Computed values

formula & symmetry & system & measured & method & calculated maximum bandgap in the neighbourhood of the Fermi energy [eV] & calculated electronic gap between occupied and empty levels [eV] & cell spin magnetic moment [μ_B] & maximum local spin moment [μ_B] \\
\hline
wolframite-type ScNbO4 & P2/c & Mo substituting for Nb, 1 in 4 & undoped ScNbO4 (monoclinic wolframite-type, P2/c): band gap = 4.8 eV (powder, UV-vis diffuse reflectance) & HSE06 & 2.165 & 2.087 & 1 & 0.551 \\